DFT results

We ran PBEsol on Cd2AgInS4 (Cm) and found that its mean atomic volume is 24.4 Å3/atom.
When ordered Cs0.5K0.125Rb0.375CdSb0.5As0.5 (P1) is calculated with PBEsol, the mean atomic volume is 32.0 Å3/atom.
When Al2Se3 (P3m1) is calculated with r2SCAN+D3(BJ), the mean atomic volume is 22.8 Å3/atom. As measured, Al2Se3 (Cc) has a volume of 24.63 Å³/atom (diffraction).
When YLu7C3N (Cm) is calculated with r²SCAN, the mean atomic volume is 20.3 Å3/atom.
We ran MACE-MPA-0 (machine-learned potential) on ScGe2 (Fddd) and found that its mean atomic volume is 19.9 Å3/atom.
We ran SevenNet-0 (machine-learned potential) on TaMoRu5Co (I4mm) and found that its mean atomic volume is 14.3 Å3/atom.
We ran HSE06 on MgLuScB6 (P-6m2) and found that its mean atomic volume is 10.3 Å3/atom.
When AcZnAsO (P4/nmm) is calculated with HSE06, the mean atomic volume is 20.4 Å3/atom.